DFT results

formula & symmetry & system & functional & remark & result & observed \\
\hline
Cd5S2Se2Te & Cm & - & Stillinger-Weber (force field) & - & volume 27.6 Å³ per atom & - \\
CuHg₂InS₄ & Pmn2₁ & Si substitutional on In, substituted fraction x = 1/4 & MS-PBEl & doubtful: it includes the strain energy of another functional's geometry & substitution energy 0.89 eV & - \\
perovskite ScVO₃ & - & neutral vanadium-site vacancy, 40-atom cell, μi = μi(pure element) & GGA-PBEsol & - & formation energy 1.77 eV & - \\
MgLa₃Pt₂AuIn₂ (110) & Amm2 & t_film = 8.0 Å & PET-OMAD-S (machine-learned potential) & - & surface energy 1.07 J/m² & - \\
Ta₂Se & P4/nmm & - & r2SCAN+rVV10+SOC & - & density of states within about 0.4 eV of the Fermi level 0.524 states/eV per atom & - \\
Ga2Al4P5Se & Cm & far pair & MACE-MPA-0 (machine-learned potential) & - & interaction energy of the pair (negative for attraction) 0.158 eV & - \\
ordered Sr₀.₇Ca₀.₃ (001) & P-1 & t_film = 10.2 Å & HSE12s & - & calculated band gap 0.00 eV & - \\
Cs2Hg3Se4 & C2/m & Bi substituting for Hg (next to 4 Se), 1 in 12 & HSE06 hybrid DFT & - & calculated widest gap near the Fermi level 1.932 eV; calculated gap between filled and empty levels 0.000 eV & undoped Cs2Hg3Se4 (Ibam): optical gap 2.1 eV (at an unstated temperature) \\
La₃W₂N₆ (101) & I4/mmm & t_film = 11.7 Å & r2SCAN+SOC & - & work function 2.80 eV & - \\
ScNiP (001) & Pnma & t_film = 7.0 Å & HSE06 hybrid DFT & - & calculated band gap 0.00 eV & - \\
AsP₃ & R3 & - & r2SCAN meta-GGA & - & volume 20.7 Å³ per atom & - \\
HfTa₇C₈ & P2/m & - & r2SCAN+SOC & - & density of states within about 0.4 eV of the Fermi level 0.288 states/eV per atom & - \\
YScSi₃Ge₃ & C2/m & - & r2SCAN+SOC & doubtful: it includes the strain energy of another functional's geometry & formation energy -0.36 eV per atom & - \\
MgC₂ & - & slab cut parallel to the (110) plane, ca. 14 Å thick & HSEsol & - & calculated band gap 3.46 eV & - \\
Sc₆TeO₁₂ (11-20) & R-3 & t_film = 9.2 Å & GGA-PBEsol & - & electron affinity 2.07 eV & - \\
KNaPdSe₂ (110) & Cmc2₁ & t_film = 10.7 Å & r2SCAN meta-GGA & - & electron affinity 3.63 eV & - \\
Ba₃OS₂ & P-3m1 & neutral O interstitial, 24-site supercell & GW (G₀W₀@r2SCAN) & - & calculated widest gap near the Fermi level 3.253 eV; calculated gap between filled and empty levels 3.253 eV & - \\
Zr2CrZn & P4/mmm & (110) surface, 6.9 Å film & r2SCAN+rVV10 & - & calculated band gap 0.00 eV & - \\
Pd₅BiAs & P4/mmm & neutral As-on-Bi antisite, 28-site supercell & optB88-vdW & - & density of states within about 0.4 eV of the Fermi level 0.534 states/eV per atom & - \\
Ga₅AlN₅As & P3m1 & Zn substitutional on Ga (site 1 of 5), substituted fraction x = 1/20 & GGA-PBEsol & doubtful & substitution energy 0.31 eV & - \\
Sc3RhAl3Sn2 & P-62m & - & SevenNet-0 (machine-learned potential) & - & bulk modulus 69 GPa & - \\
Fe8Al2Si & C2/m & (100) surface, 10.0 Å film & HISS & - & net magnetic moment 2.00 μB per atom & - \\
Y₆Al₂N & Fm-3m & - & HSE06 hybrid DFT & - & density of states within about 0.4 eV of the Fermi level 0.661 states/eV per atom & - \\
CaBe₂N₂ (100) & I4/mcm & t_film = 11.1 Å & DFT-LDA & - & calculated smallest direct gap 2.198 eV & - \\